First-principles data

1. NaIO2F2 (Cmcm): r²SCAN, of the electrons alone, at long wavelengths refractive index 1.613, birefringence 0.276
2. monoclinic Na5Zr2F13 (C2/m): r²SCAN, of the electrons alone, at long wavelengths refractive index 1.432, birefringence 0.010
3. Lu2Zr3O9 (P-1): r²SCAN, of the electrons alone, at long wavelengths refractive index 2.135, birefringence 0.029
4. P4O10 (R3c): r²SCAN, of the electrons alone, at long wavelengths refractive index 1.403, birefringence 0.000; vs expt.: refractive index 1.47 (hexagonal), size of the birefringence 0.002 (hexagonal)
5. orthorhombic Ca2Ge: r²SCAN, of the electrons alone, at long wavelengths refractive index 3.580, birefringence 0.192
6. OII-HfO2: r²SCAN, of the electrons alone, at long wavelengths refractive index 2.306, birefringence 0.029; vs expt.: HfO2 (phase not stated): refractive index 1.95 (infrared)
7. RbHgF3 (I4/mcm): r²SCAN, of the electrons alone, at long wavelengths refractive index 1.666, birefringence 0.018
8. zinc-blende GaSb: r²SCAN, of the electrons alone refractive index 3.954, birefringence 0.000; vs expt.: refractive index 3.82 (at the band-gap energy)
9. LiTmO2 (I41/amd): r²SCAN, of the electrons alone refractive index 1.873, birefringence 0.018
10. Rb4Ta3SbO12 (R-3m): r²SCAN, of the electrons alone, at long wavelengths refractive index 1.987, birefringence 0.072
11. trigonal NaAcS2 (P3m1): r²SCAN, of the electrons alone, at long wavelengths refractive index 2.094, birefringence 0.204
12. monoclinic Cs2Na3(CN2)2(N3) (Cm): r²SCAN, of the electrons alone, at long wavelengths refractive index 1.641, birefringence 0.095
13. triclinic SrS4O13 (P1): r²SCAN, of the electrons alone, at long wavelengths refractive index 1.474, birefringence 0.089
14. tetragonal ordered Zr0.75Ti0.25O2 (I-42m): r²SCAN, of the electrons alone, at long wavelengths refractive index 2.293, birefringence 0.142
15. cubic RaSbO3 (Fm-3m): r²SCAN, of the electrons alone, at long wavelengths refractive index 2.462, birefringence 0.000
16. rhombohedral CsLiPb2Te3 (R3m): r²SCAN, of the electrons alone, at long wavelengths refractive index 3.039, birefringence 0.687
17. orthorhombic Ag2PbSnTe3 (Pnma): r²SCAN, of the electrons alone, at long wavelengths refractive index 4.601, birefringence 0.902
18. CeHf2O6 (Pca21): r²SCAN, of the electrons alone, at long wavelengths refractive index 2.333, birefringence 0.032
19. genthelvite (Zn4Be3Si3O12S): r²SCAN, of the electrons alone, at long wavelengths refractive index 1.752, birefringence 0.000
20. tetragonal Na3BN2 (I4/mmm): r²SCAN, of the electrons alone, at long wavelengths refractive index 1.740, birefringence 0.115
21. monoclinic Na2HfF6 (C2/c): r²SCAN, of the electrons alone, at long wavelengths refractive index 1.473, birefringence 0.035
22. delafossite CuAlO2 (R-3m): r²SCAN, of the electrons alone, at long wavelengths refractive index 2.291, birefringence 0.358
23. rhombohedral AgBiO2 (R-3m): r²SCAN, of the electrons alone, at long wavelengths refractive index 2.448, birefringence 0.265
24. tetragonal Pb3TiO6 (P4bm): r²SCAN, of the electrons alone, at long wavelengths refractive index 2.405, birefringence 0.069
25. LuCuSe2 (P2/m): r²SCAN, of the electrons alone refractive index 2.909, birefringence 0.079
26. orthorhombic TiSnO4 (Cmm2): r²SCAN, of the electrons alone, at long wavelengths refractive index 2.250, birefringence 0.222
27. tetragonal SrLaGaO4 (I4mm): r²SCAN, of the electrons alone, at long wavelengths refractive index 2.053, birefringence 0.039; vs expt.: SrLaGaO4 (alloy, I4/mmm): refractive index 2.053 (along c, ellipsometry at 488 nm)
28. trigonal Rb2ZrF6 (P-3m1): r²SCAN, of the electrons alone, at long wavelengths refractive index 1.468, birefringence 0.018
29. BaTiO3 (R3m): r²SCAN, of the electrons alone, at long wavelengths refractive index 1.593, birefringence 0.195; vs expt.: BaTiO3 (P4mm): refractive index 2.365 (at 546 nm), size of the birefringence 0.097 (single crystal, at 450 nm)
30. orthorhombic Li2CO3 (Cmc21): r²SCAN, of the electrons alone, at long wavelengths refractive index 1.549, birefringence 0.122; vs expt.: Li2CO3 (monoclinic, C2/c): refractive index 1.43 (at 589 nm, lower of two listed values)
31. tetragonal TlPaO4 (P4/nbm): r²SCAN, of the electrons alone, at long wavelengths refractive index 2.479, birefringence 0.034
32. rhombohedral Na4LiMg2AlF12 (R3): r²SCAN, of the electrons alone, at long wavelengths refractive index 1.375, birefringence 0.001